Calculated properties

LiNbO2 in P63/mmc, at 4.5 GPa | PBE+SOC | volume: 9 Å³ per atom [measured: LiNbO2 (P63/mmc) at ambient pressure: volume 9.66 Å³/atom (diffraction)]